Simulation summary

At the GGA-PBEsol level, trigonal Cd₂PbS₃ (space group No. 164) (on the lattice of Mg2PbS3) shows a calculated band gap of 0.29 eV.

According to HSE, cubic Li₂MoO₄ (space group No. 227) has a calculated band gap of 5.62 eV.

According to PBE0, Zn6S2SeTe3 (space group P3m1) has a calculated band gap of 1.95 eV.

At the mBEEF level, cubic Ca₆SnSiO₂ (space group No. 225) shows a calculated band gap of 0.37 eV.

According to HSE06+D3, monoclinic C₂H₁₂Ga₂N₂ (space group No. 14) (+2.25% shear strain between [001] and [010]) has a calculated band gap of 6.04 eV.

At the QSGW level, rhombohedral KNCO (space group No. 160) shows a calculated band gap of 8.77 eV.

According to SCAN+rVV10, tetragonal LaAu₆Si₂ (space group No. 123) (remark: doubtful: it relaxed to a cell whose proportions differ from the given one's by over 8%) has a calculated band gap of 0.00 eV.

According to HSE, RaPtCl6 (space group R-3m) (-0.75% biaxial strain in the (0001) plane) has a calculated band gap of 3.00 eV.

At the HSE06+D3(BJ) level, trigonal Er₂CCl₂ (space group No. 164) shows a calculated band gap of 1.44 eV.

According to HSE, tetragonal TaMnNiRh (space group No. 119) (on the lattice of TaMnIrRh) (remark: doubtful: it relaxed to a cell whose proportions differ from the given one's by over 8%) has a calculated band gap of 0.00 eV.

At the GGA-PBEsol level, orthorhombic Fe₁₀Ga₅Sn (space group No. 71) shows a calculated band gap of 0.00 eV.

According to rev-vdW-DF2, trigonal WTa₂S₄Se₂ (space group No. 156) has a calculated band gap of 0.00 eV.

According to AM05, tetragonal Hf₂Fe₂In (space group No. 127) has a calculated band gap of 0.00 eV.

At the HSE level, Mo2RhCu5 (space group Amm2) shows a calculated band gap of 0.00 eV.

At the HSE06+D3(BJ) level, SbAs (space group Pmma) (Pmma order with 33% unlike pairs) shows a calculated band gap of 0.00 eV. Experiment gives SbAs (R3m) a band gap of 0 eV (metallic, no gap).

According to optB86b-vdW, tetragonal W₃Si₂ (space group No. 127) (+2% biaxial strain in the (001) plane) has a calculated band gap of 0.00 eV.

At the HSE level, Y4SnAsS2 (space group P2/m) (on the lattice of Y4SnSbS2) shows a calculated band gap of 0.00 eV.

According to optB88-vdW, cubic Ni₂CoSi (space group No. 216) has a calculated band gap of 0.00 eV.

At the HSE level, orthorhombic V₃BC₃ (space group No. 44) shows a calculated band gap of 0.00 eV.

According to HSE, anti-CdI2-type Ta₂C (-4.5% biaxial strain in the (10-10) plane) has a calculated band gap of 0.00 eV. As measured, unstrained Ta2C (P-3m1) has a band gap of 0 eV (a metal, no gap).

According to HSE, LiS8 (space group Cm) has a calculated band gap of 0.00 eV.

At the MN12-SX level, tetragonal K₂MgCl₂I₂ (space group No. 139) (at 0.5 GPa) shows a calculated band gap of 4.86 eV.

According to DD-r2SCANH, monoclinic Sc₂Ga₄AlInO₁₂ (space group No. 5) has a calculated band gap of 5.56 eV.

At the HSE level, SrMg2Hg6 (space group Immm) (+3.6% biaxial strain in the (001) plane, other dimensions held) shows a calculated band gap of 0.00 eV.

According to GW (G0W0 from PBE), orthorhombic CuS₂TaO₇ (space group No. 63) has a calculated band gap of 2.47 eV.

According to PBEsol+DMFT, V2Mo5 (space group C2/m) has a calculated band gap of 0.00 eV.

According to WC, rhombohedral Ag₃TeS₃F (space group No. 160) has a calculated band gap of 0.84 eV.

At the HISS level, hexagonal Y₃MnAl₃SiGe (space group No. 174) (no spin) shows a calculated band gap of 0.00 eV.

At the sX-LDA level, tetragonal CaIn₂Sb (space group No. 123) (on the lattice of CaIn2Bi) shows a calculated band gap of 0.00 eV.

At the HSE level, rhombohedral LiNaPb₂Cl₆ (space group No. 146) shows a calculated band gap of 4.80 eV.

According to HSE, monoclinic Mg₂Cd₈S₆TeSe₃ (space group No. 6) has a calculated band gap of 1.71 eV.

At the revPBE0 level, triclinic Cu₂HgAl₂S₅ (space group No. 1) (Cm order with 68% unlike pairs) shows a calculated band gap of 2.47 eV.